## Ti6C (space group Cmmm)
MACE-MPA-0 (machine-learned potential) results
average volume per atom: 15.4 Å³ per atom

## AgInTe2 (space group I-42d), at 0.5 GPa
DFT-PBEsol results
average volume per atom: 32.6 Å³ per atom
observed: AgInTe2 (I-42d) at ambient pressure: volume 33.02 Å³/atom (diffraction)